Simulation summary

Crystal & Space group & Case & measured & Method & Result \\
\hline
orthorhombic Ge1 O4 W1 & Pmmn, orthorhombic & - & - & HSE06 & theoretical E$_{g}$ 3.9 eV \\
cubic Pd1 Sr1 & Fm$\bar{3}$m, cubic & spin-restricted & - & r2SCAN & cell volume per atom 29 Å^3/atom \\
monoclinic Cr2 Ni1 Se4 & C2/m, monoclinic & - & - & r2SCAN & effective hole mass m$_{h}$* along the direction of largest mass 2.48 mₑ; splitting between the top two valence bands at the VBM 0.25 eV; minimum CB to CB+1 separation ΔE$_{min}$ around the CBM 0.20 eV; closest approach in energy of the top valence band to the next lower band around the VBM 0.03 eV \\
monoclinic Na2 O5 Pb1 Sr2 & C2/m, monoclinic & - & - & r2SCAN & volumetric mass density 5.64 g/cm³; decomposition energy (negative if stable) 48 meV atom⁻¹; cohesive energy E$_{c}$ 4.32 eV/atom \\
full-Heusler LuNi$_{2}$Sn & - & - & - & r2SCAN & intraband plasma energy at the r2SCAN level 4.00 eV; 300 K resistivity of 8-nm-wide square nanowires calculated with the r²SCAN functional 58.6 micro-ohm cm; r2SCAN electron-phonon resistivity at 77 K in the Ziman approximation 9.63 micro-ohm cm; phonon-limited temperature coefficient of resistivity α (r2SCAN, 300 K) 0.34 % per K; Drude mean free time of electrons at 300 K from the r2SCAN functional 6.6 fs; maximum-to-minimum directional resistivity ratio from the r²SCAN functional 1 \\
heazlewoodite (Ni$_{3}$S$_{2}$) & - & - & volume 13.60 Å³/atom (diffraction) & r2SCAN & cell volume per atom 13 Å^3/atom \\
ZnP4O11 & P21/c & - & - & r2SCAN & ΔH$_{f}$ -2.2 eV/atom \\
rhombohedral Ba1 H6 Si1 & R$\bar{3}$m, rhombohedral & - & - & r2SCAN+rVV10 & volumetric mass density 3.25 g/cm³; cohesive energy E$_{c}$ 2.95 eV/atom \\
tetragonal Ag5 Pd4 Pr1 & P4/mmm, tetragonal & - & - & r2SCAN & G-modulus 39 GPa; Young's modulus 106 GPa \\
trigonal Cu8 Mg9 Ni1 Sn9 & P31m, trigonal & - & - & PBEsol & net magnetization 0.0 μB/atom \\
monoclinic N2 Sr4 Te1 & C2/m, monoclinic & - & - & r2SCAN & cell volume per atom 29 Å^3/atom \\
rhombohedral B1 C1 Sc3 & R$\bar{3}$m, rhombohedral & - & - & r2SCAN & ΔH$_{f}$ -0.6 eV/atom \\